Calculated properties

- tetragonal Al4Li3SiSr2 (space group P-4m2): mBEEF calculated band-gap energy 0.00 eV
- trigonal Al3As4B3Sb2 (space group P3m1), biaxially strained by -1.5% in the (0001) plane: AM05 calculated band-gap energy 0.00 eV
- CuAu-ordered CuInS2 (space group P-4m2): BEEF-vdW formation enthalpy -0.54 eV/atom; vs experiment: CuInS2 (I-42d): formation enthalpy -222 kJ/mol (give or take 0.034, from 902 to 1,110 K, by Knudsen-cell mass spectrometry)
- 4H-S2Sn (space group P6_3mc), strained +0.75% in shear between [1-100] and [11-20]: rVV10 softest optical mode frequency at q = 0 (negative if unstable) 28.30 cm⁻¹
- Ag2SiSe3 (space group P21/c), -1.2% uniaxial strain along [010]: DFT-PBEsol elastic strain energy 0.437 meV atom⁻¹, longitudinal stress in uniaxial tension (+) or compression (−) -0.505 GPa
- tetragonal Cs2Na2STe (space group P4mm): DFT-HSE06 calculated band-gap energy 2.92 eV
- orthorhombic AlAs2Ga4P3 (space group Imm2): PET-OMat-S (machine-learned potential) softest optical mode frequency at q = 0 (negative if unstable) 66.57 cm⁻¹, lattice thermal conductivity at room temperature, averaged over x, y and z 30.06 W/m-K, average lattice thermal conductivity of the isotopically pure crystal at room temperature 30.82 W/m-K
- tetragonal HfO6TaY (space group P4_2nm): DFT-r2SCAN (remark: without LO-TO splitting) top zone-centre optical mode 826 cm⁻¹
- monoclinic Mg2O7V2 (space group C2/m), -1.5% (100) biaxial strain, out-of-plane dimension fixed: DFT-r2SCAN softest optical mode frequency at q = 0 (negative if unstable) 65.53 cm⁻¹, average high-frequency dielectric constant 4.089, orientationally averaged refractive index in the long-wavelength limit 2.022
- cubic Fe2SnTi (space group Fm-3m), in the unit cell of TiRu2Sn: DFT-r2SCAN (remark: doubtful) softest optical mode frequency at q = 0 (negative if unstable) -25.94 cm⁻¹
- rhombohedral Br6KSr2Tl (space group R3): DFT (LDA) calculated band-gap energy 3.86 eV
- monoclinic Co6In2Sc3Zn (space group C2/m): DFT-PBEsol calculated band-gap energy 0.00 eV